First-principles data

AuCa₂N (space group R-3m, No. 166)
functional: DFT (PBEsol)
remark: doubtful
me*: 0.13 m₀

GaZn₂Ag (space group R3m, No. 160)
functional: PET-MAD-S 1.6 (machine-learned potential)
wavenumber of the lowest-lying optical phonon at the Brillouin zone centre (negative if imaginary): 55.89 1/cm

MoTiTa₂Si₄ (space group Pmm2, No. 25)
functional: PET-OMAD-S (machine-learned potential)
bulk elastic modulus: 178 GPa

Ti3Pd (space group Pm-3n)
functional: DFT (r2SCAN)
a-axis lattice constant: 5.041 Å
D_calc: 6.482 g/cm³
average nearest-neighbor distance: 2.595 Å
measured: a = 5.055 Å (A15)

AlGa₄YN₆ (space group P3m1, No. 156)
functional: hybrid DFT (HSE06)
calculated smallest direct gap: 3.045 eV

GaAuBe₂Se₄ (space group I-42m, No. 121)
functional: DFT (r2SCAN)
hole effective mass mh* harmonically averaged over directions: 0.333 m₀

LuBrI₂ (space group P2₁/m, No. 11)
functional: DD-RSH-CAM+SOC
calculated energy band gap: 4.03 eV

Li₁₀N₃Br (space group P-6m2, No. 187), under biaxial strain of -1% in the (0001) plane
functional: MACE-MPA-0+D3(BJ) (machine-learned potential)
atomic volume: 12.1 Å³/atom

AlAgSTe (space group Cc, No. 9)
functional: DFT (r2SCAN)
me*: 0.18 m₀

AlCuCl₄ (space group I-4, No. 82)
functional: DFT-LDA
formation energy per atom: -1.38 eV per atom

GaMnGe (space group P4/nmm, No. 129), uniaxially strained by -1.6% along [100]
functional: hybrid DFT (HSE06)
calculated energy band gap: 0.00 eV

Ga₃AlP₂As₂ (space group P3m1, No. 156), P = 4 GPa
functional: DFT (PBEsol)
calculated smallest direct gap: 0.963 eV

GaSiP (space group R3m, No. 160)
functional: hybrid DFT (HSE06)
calculated energy band gap: 1.67 eV

B20 MnSi
functional: TPSS
atomic volume: 11.3 Å³/atom
measured: volume = 11.82 Å³/atom (diffraction)

KN₃ (space group P4/mmm, No. 123)
functional: DFT (r2SCAN)
atomic volume: 17.1 Å³/atom
measured: KN3 (I4/mcm): volume = 16.62 Å³/atom (diffraction)

Cd₂Ti₃ (space group R-3m, No. 166), at the lattice parameters of Ti₃Al₂
functional: PET-OMat-S (machine-learned potential)
wavenumber of the lowest-lying optical phonon at the Brillouin zone centre (negative if imaginary): 124.2 1/cm

AlCaBa₂ (space group P4/mmm, No. 123)
functional: DFT (r2SCAN)
ρab (phonon-limited, 300 K): 40.77 μΩ-cm
phonon resistivity ρph parallel to c at T = 300 K: 98.23 μΩ-cm
λep: 0.351
electron mean free path at 300 K: 5.631 nm

ordered In₀.₂₅Ga₀.₇₅N (space group R3m, No. 160), [1-100], [11-20] shear strain component = +1.5%
functional: r²SCAN+D4
ΔE vs. the undeformed cell: 0.902 meV atom⁻¹
shear stress: 1.571 GPa

SiCl₃ (space group R-3, No. 148), P = 8 GPa
functional: LAK
calculated smallest direct gap: 5.718 eV

KPN₂ (space group Fd-3m, No. 227), at the lattice parameters of RbPN₂
functional: DFT (PBEsol)
average nearest-neighbor distance: 1.993 Å
⟨d⟩ from the K site to its 20 NNs: 3.161 Å

Sn₂Ca₂SbP (space group P4mm, No. 99)
functional: PET-MAD-S 1.6 (machine-learned potential)
formation energy per atom: -0.73 eV per atom

LiNbO3-type TiZnO₃, uniaxially strained by -4.5% along [0001]
functional: hybrid DFT (HSE06)
calculated smallest direct gap: 4.662 eV
measured: unstrained TiZnO3 (R-3): band gap = 3.1 eV

SnAl₂Te (space group I-42d, No. 122)
functional: PET-OMAD-S (machine-learned potential)
remark: without LO-TO splitting
highest-frequency Γ mode without LO–TO splitting: 337 1/cm

Mg₂CaAs₂ (space group P-3m1, No. 164)
functional: DFT (r2SCAN)
D_calc: 3.401 g/cm³
average nearest-neighbor distance: 2.728 Å
a-axis lattice constant: 4.345 Å
c-axis lattice parameter: 7.122 Å
⟨d⟩ from the As site to its 7 NNs: 2.841 Å
measured: density = 3.4 g/cm³ (Al2CaSi2 type, X-ray density), a = 4.34, c = 7.13 Å (CaAl2Si2 type, trigonal, literature diffraction)